## LaIr3B2 (P6/mmm)
r2SCAN results
energy of formation: -0.71 eV per atom

## CoAs (P63/mmc)
r2SCAN+rVV10 results
bulk modulus: 155 GPa
experimental value: CoAs (MnP-type orthorhombic, Pnma): bulk modulus 123 GPa (high-pressure diffraction)

## PrPd2In (P6_3/mmc)
r2SCAN results
bulk modulus: 97 GPa

## Ba(ClO3)2 (Fdd2)
HSE06 results
net moment: 0.00 μB per atom

## CaTi5O11(100) surface (P2_1/c)
r2SCAN results
ionization potential: 7.06 eV

## Ti12Sn3O30(NO2) (C2), (001) face
r2SCAN results
surface energy: 1.08 J/m²

## Cd5SeS4 (R3m), phosphorus incorporated on the selenium sublattice (PSe)
r2SCAN+rVV10, against HSE06's band edges results
defect's acceptor level, above the valence-band top: 0.76 eV
defect's deepest level, from the nearer band edge: 0.76 eV

## LaLuIr4 (F-43m)
r2SCAN results
shear modulus: 74 GPa
Young's modulus: 197 GPa

## Mn5Ga(131) surface (Cmmm)
r2SCAN results
surface energy: 1.43 J/m²

## LaAg4Zn2 (I4/mmm)
r2SCAN results
shear modulus: 25 GPa
Young's modulus: 67 GPa

## Sc4CSb2 (I4/mmm)
r2SCAN+rVV10 results
remark: the magnetic order is undecided
net moment: 0.17 μB per atom

## Cu2GeSe3 (Cc)
HSE06 results
net moment: 0.00 μB per atom